Computed values

Calculations on MnTl2SiTe4 (space group I-42m) with MS-B86bl yield a maximum local spin moment of 4.370 Bohr magnetons.
Calculations on cubic Mn3B7O13Br (all spins aligned parallel) with PBEsol0 yield a maximum local spin moment of 4.187 Bohr magnetons.
Calculations on MnNiGe (space group P63/mmc) (spins parallel) with r²SCAN yield a maximum local spin moment of 3.747 Bohr magnetons.
With LDA, we obtain for the manganese gallium germanide MnGaGe (space group P4/nmm) (ferromagnetic order) (remark: doubtful: the result may owe much to the strain of another method's geometry) a maximum local spin moment of 2.180 Bohr magnetons. Experimentally, MnGaGe (Cu2Sb type, P4/nmm) has an ordered moment of 1.66 μB (for Mn, M(I) site).
Calculations on thortveitite-type V2Mn2O7 ((001) biaxial strain, ε∥ = -2.4%, ε⊥ = 0) with r2SCAN+rVV10 yield a maximum local spin moment of 4.009 Bohr magnetons. When unstrained V2Mn2O7 (alpha, triclinic, P-1) is measured, the ordered moment is 5.19 μB (single crystal, for Mn, 4 K, single-crystal neutron diffraction refinement).
Calculations on A-type Tb2O3 (ε_biax = +2% in the (0001) plane) with r²SCAN yield a maximum local spin moment of 5.837 Bohr magnetons, an energy difference ΔE with respect to the unstrained lattice of 9.029 meV per atom and a mean biaxial stress (tension positive) of 5.218 GPa.
With HSE, we obtain for the chromium manganese iodide CrMn2I6 (space group C2/m) (ε_biax = +0.5% in the (001) plane) a maximum local spin moment of 4.546 Bohr magnetons.
With r2SCAN0, we obtain for the cesium manganese bismuth chloride CsMnBiCl6 (space group P312) a maximum local spin moment of 4.595 Bohr magnetons.
With HSE, we obtain for PdCo3 intermetallic (space group P63/mmc) (120-degree spin ordering) a maximum local spin moment of 2.154 Bohr magnetons.
Calculations on Pb2FeTaO6 (space group Pmm2) with HSEsol (remark: not the ground state) yield a maximum local spin moment of 4.214 Bohr magnetons. Measurements on Pb2FeTaO6 (alloy, R3m) find an ordered moment of 3.08 μB (for Fe, 10 K, neutron powder diffraction).
Calculations on the manganese nickel vanadium oxide MnNiV2O7 (space group C2) (-4.5% [001] uniaxial strain) with TASK (remark: not the ground state) yield a maximum local spin moment of 4.534 Bohr magnetons.
With r2SCAN+rVV10, we obtain for MnPb4Se2Te3 (space group I4mm) (remark: not the ground state) a maximum local spin moment of 4.586 Bohr magnetons.